Calculated properties

Bi3Mg3La (P63/m, hexagonal); HSE; theoretical E_g^dir 0.88 eV; theoretical band gap with SOC 0.31 eV; theoretical direct band gap with SOC 0.43 eV
PbFrAs (R3m, rhombohedral); HSE; theoretical E_g^dir 0.93 eV; theoretical band gap with SOC 0.41 eV; theoretical direct band gap with SOC 0.45 eV
OsLa3O7 (Cmcm, orthorhombic); HSE; theoretical E_g^dir 2.46 eV
Ce2SnBr8 (C2/m); HSE; theoretical E_g^dir 3.32 eV
potassium tetraselenotungstate (Pnma, orthorhombic); HSE; theoretical E_g^dir 1.81 eV; theoretical band gap with SOC 1.79 eV; theoretical direct band gap with SOC 1.79 eV
C36H34O2 (P-1, triclinic); r²SCAN+rVV10; theoretical E_g^dir 1.94 eV
angelellite (Fe4O11As2); HSE; theoretical E_g^dir 3.42 eV
CoPTe (Pmn21, orthorhombic); HSE; theoretical E_g^dir 0.78 eV; theoretical band gap with SOC 0.06 eV; theoretical direct band gap with SOC 0.81 eV
C17H15N3O3 (Cc, monoclinic); HSE; theoretical E_g^dir 3.07 eV; theoretical band gap with SOC 3.07 eV
C16H12Ag2N8 (P-1); HSE; theoretical E_g^dir 3.58 eV; theoretical band gap with SOC 3.58 eV
SrMn2P4O14 (P-1, triclinic); HSE; theoretical E_g^dir 3.18 eV
RhPbTlF6 (P-31c, trigonal); HSE; theoretical E_g^dir 3.89 eV; theoretical band gap with SOC 3.74 eV; theoretical direct band gap with SOC 3.77 eV
CaCdO2H2Cl2 (P3m1, trigonal); HSE; theoretical E_g^dir 4.97 eV; theoretical band gap with SOC 4.90 eV
CoLi5H8 (Cmmm, orthorhombic); HSE; theoretical E_g^dir 4.53 eV; theoretical band gap with SOC 3.58 eV
silica (Pm-3m, cubic); HSE; theoretical E_g^dir 7.37 eV; theoretical band gap with SOC 7.37 eV [measured: SiO2 (P42/mnm): optical gap 8.75 eV (single crystal, 290 K, optical absorption threshold); SiO2 (phase not stated): band gap 9.0 eV (300 K)]
Gd3UO4Br4 (Amm2); HSE; theoretical E_g^dir 2.27 eV